Calculated properties

Task: estimate the PBEsol result for GaAlAs$_2$ (No. 156).
Answer: volume 22.8 Å³/atom

Q: What does MACE-MPA-0 (machine-learned potential) give for BaCaTiNbO$_6$ (No. 99)?
A: The volume is 13.2 Å³/atom.

Task: estimate the MACE-MPA-0 (machine-learned potential) result for Hf$_3$MoW$_2$C$_3$N$_3$ (No. 157).
Answer: volume 11.3 Å³/atom

Q: What does PBE give for InGa$_2$Sb$_3$ (No. 8)?
A: The volume is 32.1 Å³/atom.

Q: What does r2SCAN give for Y2LuScO6 (R3)?
A: The volume is 14.6 Å³/atom.

Task: estimate the MACE-MPA-0 (machine-learned potential) result for RuPtO$_4$ (No. 65).
Answer: volume 11.1 Å³/atom

Measurements on BP (F-43m) find a volume of 11.68 Å³/atom (diffraction).
Q: What does PET-OMat-S (machine-learned potential) give for wurtzite BP?
A: The volume is 11.8 Å³/atom.

Task: estimate the PET-OMAD-S (machine-learned potential) result for CdSnAsP (No. 24).
Answer: volume 26.5 Å³/atom

Q: What does PBEsol give for Ta$_3$Zr$_3$Sn$_2$ (No. 25)?
A: The volume is 19.7 Å³/atom.

In the lab, CuScO2 (R-3m) shows a volume of 12.75 Å³/atom (diffraction).
Q: What does MACE-MPA-0 (machine-learned potential) give for delafossite CuScO$_2$ (No. 166)?
A: The volume is 13.1 Å³/atom.

Q: What does PBEsol give for CaMg4Y (P-6m2)?
A: The volume is 26.3 Å³/atom.

Task: estimate the PBE result for Ga$_4$SeS$_5$ (No. 1).
Answer: volume 23.3 Å³/atom

Task: estimate the r2SCAN result for K$_3$MgCd$_2$F$_9$ (No. 164).
Answer: volume 15.3 Å³/atom

Q: What does rev-vdW-DF2 give for Mn2P2S3Te3 (Cm)?
A: The volume is 23.7 Å³/atom.

Task: estimate the PET-OMAD-S (machine-learned potential) result for LaAl2 (I41/amd).
Answer: volume 21.6 Å³/atom

Experiment gives NiSi (Pnma) a volume of 12.15 Å³/atom (diffraction).
Q: What does r2SCAN give for MnP-type NiSi (Pnma)?
A: The volume is 11.9 Å³/atom.

Q: What does r2SCAN give for CuPt-ordered InGaP$_2$?
A: The volume is 22.9 Å³/atom.

Task: estimate the PBE result for Fe2P-type Pt2Ge (P-62m).
Answer: volume 16.0 Å³/atom

Q: What does LDA give for GeSi$_2$C$_2$Sn (No. 156)?
A: The volume is 15.0 Å³/atom.

Experimentally, TiGe2 (Fddd) has a volume of 15.97 Å³/atom (diffraction).
Q: What does PET-OMat-S (machine-learned potential) give for TiGe$_2$ (No. 71)?
A: The volume is 16.3 Å³/atom.

Q: What does PBEsol give for TiVMnFe (No. 99)?
A: The volume is 11.9 Å³/atom.

Q: What does revPBE give for CuPt-ordered Ga$_2$PAs?
A: The volume is 23.0 Å³/atom.

Q: What does SevenNet-l3i5 (machine-learned potential) give for WCrN$_2$ (No. 107)?
A: The volume is 10.9 Å³/atom.

Q: What does PBEsol give for K$_{10}$Au$_2$As$_3$P (No. 156)?
A: The volume is 33.0 Å³/atom.

Q: What does PET-MAD-S 1.6 (machine-learned potential) give for CdZnMoWO8 (P2)?
A: The volume is 11.7 Å³/atom.

Q: What does PET-OMat-S (machine-learned potential) give for Ge$_3$Si$_3$N$_8$ (No. 6)?
A: The volume is 11.6 Å³/atom.

Q: What does SevenNet-0+D3(BJ) (machine-learned potential) give for SnGeO4 (P21/c)?
A: The volume is 10.9 Å³/atom.

Task: estimate the PBE result for TaWMo (P3m1).
Answer: volume 16.6 Å³/atom

Q: What does r2SCAN give for Sc$_6$In$_2$CN (No. 225)?
A: The volume is 18.2 Å³/atom.

Task: estimate the PBEsol result for SiGe$_2$C (No. 115).
Answer: volume 16.4 Å³/atom

Q: What does PBEsol give for Ni$_2$Cu$_5$ (No. 12)?
A: The volume is 11.1 Å³/atom.

Q: What does PET-OMat-S (machine-learned potential) give for Be$_2$Ge$_2$As$_3$P (No. 6)?
A: The volume is 19.8 Å³/atom.